First-principles data

At the LDA level, Pd (palladium) (space group #225) shows a V/N of 14 Å³ per atom. Experimentally, Pd (Fm-3m) has a volume of 14.75 Å³/atom (diffraction).
According to WC, ZrGe3O8 (space group C222) has a calculated band-gap energy of 2.2 eV.
At the PBE level, Hg6S5Te (space group #156) shows a V/N of 29 Å³ per atom.
According to HSE03, ordered Sn0.5Ge0.5O2 (space group #65) (+3% (001) biaxial strain) has a calculated smallest direct gap of 2.310 eV.
At the LDA level, Sr2NiWO6 (strontium nickel tungstate) (space group #127) shows a spin polarization near the Fermi level of -30.56 % and a highest spin moment of any atom of 0.456 μ_B. Experimentally, Sr2NiWO6 (I4/m) has an ordered moment of 1.9 μB (for Ni, give or take 0.2, at 1.5 K, by neutron diffraction, on a powder).
At the r2SCAN+D3(BJ) level, YSc2GaN4 (space group #139) shows an electron band mass of 0.34 mₑ.
At the PBE level, VO2 (vanadium(IV) oxide) (space group #14) shows a mean distance d_avg of the 7 nearest atoms from the V site of 1.997 Å.
According to PBE, a 2D sheet of WPI (biaxial in-plane strain ε = -1.5%) has a minimum optical phonon frequency ω_min at the Γ point (imaginary modes negative) of 87.08 1/cm.
At the PBEsol level, MnFeCo2 (space group #10) (+1.2% (010) biaxial strain) (remark: doubtful) shows a mean density of states in a window of roughly ±0.2 eV centred on EF of 1.214 states/eV per atom.
According to PW91, RbInTi2O6 (space group #121) (at 4 gigapascals) has a V/N of 12 Å³ per atom.
At the PBEsol level, Fe2AgCo (space group Cmmm) (remark: doubtful) shows an a-axis lattice constant of 5.686 Å and a length of lattice vector b of 12.98 Å.
At the PBEsol level, Mn3Sn (space group P63/mmc) shows a V/N of 13 Å³ per atom.